With DFT-r2SCAN, we obtain for Fe7Pd (R-3m, No. 166) a net magnetic moment μ of 2.48 μ_B/atom.

Calculations on β-GaS with rVV10 yield a lowest optical phonon frequency at Γ (imaginary shown as negative) of 24.02 1/cm, an average κL at 300 K of 18.20 W/mK, a phonon thermal conductivity perpendicular to the c-axis at 300 K of 26.23 W/mK and a κl,avg (300 K, no isotope scattering) of 19.35 W/mK. Experiment gives it a thermal conductivity of 10 W/(m K) (single crystal, in the basal plane, 295 K, steady-state heat flow).